DFT results

When Ga3BP3Sb (#38) is calculated with DFT-PBEsol, the volume is 20 Å³ per atom.
When CSi7 (#115) is calculated with DFT-PBEsol, the volume is 17 Å³ per atom.
When Ba2Al4Si3As (#115) is calculated with PBEsol+D3, the volume is 21 Å³ per atom.
We ran DFT-r2SCAN on RbCdIrI2Br2Cl2 (#1) and found that its volume is 35 Å³ per atom.
We ran DFT-PBEsol on ordered Hf0.5Ti0.5Nb4 (#65) (+1.5% equibiaxial strain in (010)) and found that its volume is 18 Å³ per atom.
We ran DFT (LDA) on lime (CaO) (+1% equibiaxial strain in (110)) and found that its volume is 13 Å³ per atom. When unstrained CaO (Fm-3m) is measured, the volume is 13.91 Å³/atom (diffraction).
When TiPt2 (Cmcm) is calculated with MACE-MPA-0 (machine-learned potential), the volume is 16 Å³ per atom.
We ran vdW-DF3-opt1 on La2ZnO2 (I4/mmm) and found that its volume is 21 Å³ per atom.
When Zr2TaC2N (I4/mmm) is calculated with DFT-PBEsol, the volume is 12 Å³ per atom.
When ZrIrAuIn (#216) is calculated with DFT-PBEsol, the volume is 18 Å³ per atom.
We ran DFT-HSE06 on LiBC4N4 (P-43m) and found that its volume is 17 Å³ per atom.
We ran DFT-PBEsol on iridium (Ir) (#166) and found that its volume is 14 Å³ per atom. Experimentally, Ir (Fm-3m) has a volume of 14.15 Å³/atom (diffraction).
When ZrTi5N6 (#123) is calculated with r2SCAN+SOC, the volume is 10 Å³ per atom.
We ran rigid-ion Morse (force field) on magnesium aluminium oxide spinel (#227) (+2.4% strain applied along the [111] axis) and found that its volume is 10 Å³ per atom. Experimentally, unstrained MgAl2O4 (Fd-3m) has a volume of 9.87 Å³/atom (diffraction).
We ran DFT-PBEsol on Cd3HgZn2Te5Se (#8) and found that its volume is 31 Å³ per atom.
We ran PET-OMAD-S (machine-learned potential) on HfRuIrAl (#216) and found that its volume is 15 Å³ per atom.
We ran DFT-HSE06 on Zn3SiGe2P6 (C2) and found that its volume is 20 Å³ per atom.
We ran PET-OMAD-S (machine-learned potential) on bismuth orthotantalate (BiTaO4) (#141) and found that its volume is 16 Å³ per atom. As measured, BiTaO4 (Pnna) has a volume of 13.72 Å³/atom (diffraction).
When In3Ga2B2N7 (#160) is calculated with DFT-r2SCAN, the volume is 12 Å³ per atom.
We ran DFT-PBEsol on CsNaZn2P2 (P-3m1) and found that its volume is 23 Å³ per atom.
We ran rMS-RPBEl on Zr3Cu2AuAl3 (#189) and found that its volume is 17 Å³ per atom.
When Cs2TiF4Cl2 (#12) (external pressure of 1 GPa) is calculated with DFT-HSE06, the volume is 23 Å³ per atom.
We ran PET-OMat-S (machine-learned potential) on Ta2CrRuN2 (#99) and found that its volume is 12 Å³ per atom.
When NbTiCN (#160) (external pressure of 7.5 GPa) is calculated with DFT-r2SCAN, the volume is 10 Å³ per atom.